{"compound": "Li2BeCl4", "space_group": "Fd-3m", "method": "TASK", "computed band-gap energy [eV]": 8.1}
{"compound": "ZnPtV2O8", "space_group": "Pmma", "method": "HSE06", "computed band-gap energy [eV]": 2.5}
{"compound": "TlCa2BiO6", "space_group": "R3", "method": "HSE06", "computed band-gap energy [eV]": 1.8}
{"compound": "BiO2", "space_group": "C2/c", "method": "r2SCAN+rVV10", "computed band-gap energy [eV]": 1.6, "lab value": "band gap 2.0 eV (powder)"}
{"compound": "Sr3WN4", "space_group": "Pbca", "method": "HSE06", "computed band-gap energy [eV]": 3.4}
{"compound": "ZrAg₂K₂Te₄", "space_group": "C222, orthorhombic", "method": "HSE06", "computed band-gap energy [eV]": 1.8}
{"compound": "ThAu2In", "space_group": "Fm-3m", "method": "PBE", "computed band-gap energy [eV]": 0.0}
{"compound": "Cr2UO9", "space_group": "P-1", "method": "HSE06", "computed band-gap energy [eV]": 3.5}